Simulation summary

## ordered In₀.₅Ga₀.₅ in Fd3̄m, No. 227
DFT (PBEsol) results
volume: 22.1 Å³/atom

## Cd₂SrO₃ in Immm, No. 71
DFT (PBEsol) results
volume: 14.9 Å³/atom

## TiWTaC₃ in R3, No. 146
HSE12s results
volume: 10.7 Å³/atom

## La2P in I41/amd
DFT (PBEsol) results
volume: 32.3 Å³/atom

## AlGaCu₂S₄ in I4̄, No. 82
DFT-LDA results
volume: 17.8 Å³/atom

## Zn₂HgCdTe₃Se in Cm, No. 8
r2SCAN meta-GGA results
volume: 30.4 Å³/atom

## AlB2-type YB₂
MS-PBEl results
volume: 12.2 Å³/atom
expt.: volume = 12.12 Å³/atom (diffraction)

## SrCsH₂F in P4/mmm, No. 123, at p = 1.5 GPa
r2SCAN meta-GGA results
volume: 21.2 Å³/atom